{"compound": "Sc₃GeN", "space_group": "Pm3̄m", "method": "DFT-LDA", "softest optical mode frequency at q = 0 (negative if unstable) [cm-1]": 141.7}
{"compound": "α-Sr2VO4", "space_group": "I4/mmm", "method": "PBEsol+DMFT", "long-time d-shell moment in the paramagnet (maximum over sites) [μ_B]": 0.699, "largest instantaneous d-electron local moment [μ_B]": 1.575, "ratio of the quasiparticle effective mass to the band mass": 2.163}
{"compound": "Zr2PtIr3Si4", "space_group": "P-4m2", "method": "SCAN", "near-Fermi-level density of states (DOS, window half-width ≈ 0.2 eV) [states/eV per atom]": 0.293}
{"compound": "Pt₄SSe₆Te", "space_group": "P3m1", "method": "r2SCAN+D3(BJ)", "a-axis length [Å]": 3.747, "lattice constant c [Å]": 20.85, "crystallographic density Dx [g cm⁻³]": 9.262, "nearest-neighbor distance averaged over all atoms [Å]": 2.517}
{"compound": "Ba2AlGaSn2H2", "space_group": "P3m1", "method": "HSE06 hybrid DFT", "calculated direct band gap [eV]": 1.046}
{"compound": "Rb₄F₃Br", "space_group": "Pmmm", "method": "vdW-DF-cx", "formation energy per atom [eV atom⁻¹]": -2.67}
{"compound": "K2NiF4-type calcium orthogermanate", "system": "[110] axis strained uniaxially by +1%", "method": "DFT (PBEsol)", "atomic volume [Å³/atom]": 11.7, "measured": "unstrained Ca2GeO4 (Pnma): volume 14.46 Å³/atom (295 K, diffraction)"}
{"compound": "SnSeO₅", "space_group": "C2/c", "method": "r2SCAN meta-GGA", "atomic volume [Å³/atom]": 14.4}
{"compound": "HfPSe", "space_group": "Immm", "method": "AM05", "remark": "doubtful: it includes the strain energy of another functional's geometry", "formation energy per atom [eV atom⁻¹]": -1.16}
{"compound": "C₁₄H₁₄I₂N₂OZn", "space_group": "P1̄", "method": "evGW0@r2SCAN", "calculated Eg [eV]": 4.36}
{"compound": "SnAs₄Se₇", "space_group": "P3̄m1", "system": "in the unit cell of SnSb₄Se₇", "method": "DFT-LDA", "near-Fermi-level density of states (DOS, window half-width ≈ 0.4 eV) [states/eV per atom]": 0.281}
{"compound": "NbMoSe₄", "space_group": "Pmmn", "method": "r2SCAN+D3(BJ)", "near-Fermi-level density of states (DOS, window half-width ≈ 0.4 eV) [states/eV per atom]": 0.511}